DFT results

CaMgSe2 (#227) by r²SCAN+rVV10 → calculated band gap 2.81 eV
BaLaSiO3N (#19) by r2SCAN → calculated band gap 3.47 eV
In6Al6SbAs11 (P2221) by HSE06 → calculated band gap 1.36 eV
ScWN3 (#15) by HSE06 → calculated band gap 2.90 eV
Cs2Ba2HfNb2O10 (#42) by r2SCAN → calculated band gap 2.77 eV
CuPd6PtS8 (#81) by r2SCAN → calculated band gap 0.00 eV
LiMoO3 (#2) by HSE06 → calculated band gap 2.21 eV
RbAlTiO4 (#2) by an optimally tuned hybrid with spin-orbit coupling → calculated band gap 6.18 eV
β-zinc diphosphide (#14) by HSE06 → calculated band gap 1.44 eV; vs expt.: band gap = 1.6 eV (beta, monoclinic, exciton optical spectroscopy)
magnesium orthovanadate (#64) by HSE06 → calculated band gap 5.10 eV; vs expt.: optical gap = 3.85 eV (fundamental absorption boundary, optical absorption)
BaCuScSe3 (#63) by HSE06 → calculated band gap 1.49 eV
Ca2MgCdS4 (#10) by G0W0 with spin-orbit coupling → calculated band gap 4.38 eV
Zr36Cd18N19 (#156) by r2SCAN → calculated band gap 0.00 eV
magnesium indium selenide (#82) by HSE06 → calculated band gap 2.30 eV
K17Mg9CdOF35 (#107) by r²SCAN+rVV10 → calculated band gap 3.25 eV
BaCaSi (P63mc) by HSE06 → calculated band gap 0.59 eV